According to PBEsol, Ba3Zn2P4 (space group C2/m) has a volume of 24.8 Å³ per atom.
At the BEEF-vdW level, Cu$_{2}$TaMg (space group Fm$\bar{3}$m) shows an elastic constant C44 of 85.75 GPa, a Poisson's ratio (Hill average) of 0.299, a longitudinal speed of sound in a polycrystal of 4.713 km/s, a transverse speed of sound in a polycrystal of 2.526 km/s and an elastic Debye temperature of 338.9 K.
At the TASK level, PdGeS$_{4}$ (space group C2/m) shows a hole mass (harmonic mean over directions) of 0.831 m_e.
As measured, HfS2 (1T, P-3m1) at ambient pressure has a highest zone-centre phonon of 337.4 cm⁻¹ (single crystal, 300 K, Raman scattering). According to r²SCAN+D3(BJ), HfS2 (space group R-3m) (at 0.5 GPa) (remark: without LO-TO splitting) has a highest zone-center phonon frequency of 342 cm⁻¹.